Calculated properties

Q: What does r²SCAN, against HSE06's band edges give for a lithium interstitial (Li_i) in Ag3SbS4 (Pmn21, #31)?
A: The donor ionization energy ΔE_D from the conduction band edge is 0.11 eV, the acceptor ionization energy is 1.08 eV and the energy separation between the deepest defect level and the nearest band edge is 0.11 eV.

Task: estimate the r²SCAN+rVV10 result for La2NBr2 (R-3m, #166).
Answer: magnetization M 0.00 μB/atom

Task: estimate the r²SCAN+U result for Ni5HfO4(BO3)2 (Pnma).
Answer: volume per atom 9.8 Å³ per atom
As measured, it has a volume of 9.78 Å³/atom (diffraction).

Q: What does r2SCAN meta-GGA give for Ti6O2N (P-31m, #162)?
A: The modulus of elasticity in shear is 102 GPa and the modulus of elasticity in tension is 263 GPa.

Task: estimate the the study of a defect (r²SCAN, against HSE06's band edges) result for a nickel interstitial (Ni_i) in CdZn3Se4 (P-43m, #215).
Answer: formation energy of the defect with the Fermi level at mid-gap, under growth conditions that favour it 1.63 eV and interstitial E_f at E_F = E_g/2 (elemental chemical potential) 1.63 eV

Q: What does r2SCAN meta-GGA give for Ta4Nb5 (I4/mmm)?
A: The formation energy from the elements is 0.00 eV atom⁻¹.

Q: What does r2SCAN meta-GGA give for AgAlSnS4(100) surface (P4322, #95)?
A: The γ_surf is 0.52 J m-2.

Q: What does r²SCAN+rVV10 give for inverse perovskite Ba3PbO (Pm-3m, #221)?
A: The magnetization M is 0.00 μB/atom.